Calculations on AlScY6N8 [R-3m, #166] with r2SCAN yield a volume per atom of 13 Å³ per atom. Calculations on Al4PAs3 [Amm2, #38] (+1.5% biaxial strain in the (001) plane) with PBEsol yield a volume per atom of 23 Å³ per atom. Calculations on Co3Rh [P-6m2, #187] (+3.6% uniaxial strain along [0001]) with PBEsol yield a volume per atom of 12 Å³ per atom. When SrO (Fm-3m) is measured, the volume is 17.01 Å³/atom (diffraction). With PBE+D3(BJ), we obtain for SrO [P4/nmm, #129] a volume per atom of 17 Å³ per atom. With AM05, we obtain for GaBP2 [R3m, #160] (at 4.5 GPa) a volume per atom of 15 Å³ per atom. With LDA, we obtain for Sc2C [P-3m1] a volume per atom of 17 Å³ per atom. With PBEsol, we obtain for W2TaSi6 [C2/m, #12] a volume per atom of 14 Å³ per atom. With optB88-vdW, we obtain for hexagonal antiperovskite SbBa3N [P63/mmc] a volume per atom of 33 Å³ per atom. With PET-OMat-S+D3(BJ) (machine-learned potential), we obtain for CdMg2O3 [Immm, #71] (+3% biaxial strain in the (001) plane) a volume per atom of 11 Å³ per atom. With MACE-MPA-0 (machine-learned potential), we obtain for W2GeSi3 [I4_1md, #109] (+1% uniaxial strain along [001]) a volume per atom of 14 Å³ per atom. With SevenNet-0 (machine-learned potential), we obtain for VTaN2 [P-6, #174] (+0.75% uniaxial strain along [1-100]) a volume per atom of 11 Å³ per atom. Calculations on Ga2InB2P5 [I-4m2, #119] with PBE+D3(BJ) yield a volume per atom of 17 Å³ per atom. Calculations on InGaZnO4 [R3m] (-2.4% biaxial strain in the (0001) plane) with SevenNet-l3i5 (machine-learned potential) yield a volume per atom of 12 Å³ per atom. Calculations on Fe3B2O6 [Pnnm, #58] with PBE+U yield a volume per atom of 10 Å³ per atom. With MACE-MPA-0 (machine-learned potential), we obtain for Nb2Zr2HfN5 [R3m, #160] (+1.6% biaxial strain in the (0001) plane) a volume per atom of 12 Å³ per atom. Calculations on Pd4GeHf [P-6m2] with PBEsol yield a volume per atom of 16 Å³ per atom. With MACE-MPA-0 (machine-learned potential), we obtain for LuLa3O6 [Cm, #8] a volume per atom of 16 Å³ per atom. Calculations on TiZrHfS6 [R3, #146] with LDA yield a volume per atom of 20 Å³ per atom. Calculations on Hf2GeSiO8 [I-4, #82] with r2SCAN yield a volume per atom of 10 Å³ per atom. With PET-MAD-S 1.6 (machine-learned potential), we obtain for Co2SbAsS2 [P2_1, #4] (+1.6% biaxial strain in the (001) plane) a volume per atom of 16 Å³ per atom. With MACE-MPA-0 (machine-learned potential), we obtain for TaPb2ScO6 [Amm2, #38] a volume per atom of 14 Å³ per atom. In experiments on WP (Pnma) at ambient pressure, the volume is 14.39 Å³/atom (diffraction). Calculations on WP [P6_3/mmc, #194] (at 2.5 GPa, started as NiAs type) with PET-OMat-S (machine-learned potential) yield a volume per atom of 14 Å³ per atom. Calculations on Mo3S4Se2 [P3m1, #156] with LDA yield a volume per atom of 18 Å³ per atom. Calculations on Pb2CGe [P-4m2, #115] with r2SCAN yield a volume per atom of 25 Å³ per atom.